Simulation summary

When SrRuIrAs2 [I-4m2] is calculated with OFR2, the volume is 19.8 Å³ per atom.
We ran PET-OMat-S+D3(BJ) (machine-learned potential) on LiCaCoH6 [F-43m] and found that its formation energy is -0.49 eV per atom.
We ran DFT (LDA) on ordered Sr2Cd0.5Hg0.5As2 [Cm] and found that its volume is 27.1 Å³ per atom.
We ran PET-OMAD-S (machine-learned potential) on Ti2Sn [I4/mmm] and found that its volume is 17.8 Å³ per atom. Experiment gives Ti2Sn (P63/mmc) a volume of 17.81 Å³/atom (diffraction).
When CMo2 [P-3m1] ((10-10) in-plane biaxial strain of +1.5%) is calculated with AM05, the volume is 12.4 Å³ per atom.
We ran r2SCAN0 on Hg3Sb2Br2 [P-1] and found that its calculated band gap is 1.21 eV.
We ran DFT-r2SCAN on Ba2LuAuO6 [Fm-3m] (remark: without LO-TO splitting) and found that its highest zone-center phonon is 708 cm⁻¹.
When chalcopyrite CdGeP2 ((110) in-plane biaxial strain of -2%) is calculated with DFT-r2SCAN, the volume is 21.9 Å³ per atom. Experiment gives unstrained CdGeP2 (I-42d) a volume of 22.15 Å³/atom (diffraction).
When Fe5Si [Cmmm] is calculated with DFT-PBEsol (remark: doubtful: it relaxed to a cell whose proportions differ from the given one's by over 8%), the formation energy is -0.23 eV per atom.
We ran DFT-PBEsol on Sc6CuP2 [P-62m] (remark: without LO-TO splitting) and found that its highest zone-center phonon is 283 cm⁻¹.
When SrPdAuAg [I-4m2] is calculated with WC, the density of states within about 0.2 eV of the Fermi level is 0.270 states/eV per atom and the mean Fermi velocity is 8.272 10⁵ m/s.
When KIBr2 [P63/mmc] is calculated with DFT-r2SCAN, the volume is 48.8 Å³ per atom.
When LiTiPtTl [F-43m] is calculated with DFT-PBEsol, the formation energy is -0.47 eV per atom.
We ran WC on NaSrIrH6 [P3m1] and found that its volume is 11.0 Å³ per atom.
We ran DFT-PBEsol on ordered Ga0.8Al0.2Sb0.8As0.2 [I-4m2] and found that its lowest optical phonon at the zone centre (negative if imaginary) is 44.31 cm⁻¹.
We ran DFT-PBEsol on NiAuBi2 [P-3m1] (remark: doubtful: differences from other cells or methods may come from unequal k-meshes, smearings or other settings) and found that its shear modulus (Hill average) is 26.99 GPa, its Young's modulus (Hill average) is 73.99 GPa, its elastic constant C11 is 128.3 GPa, its elastic constant C12 is 82.32 GPa, its elastic constant C13 is 73.34 GPa and its elastic constant C33 is 144.5 GPa.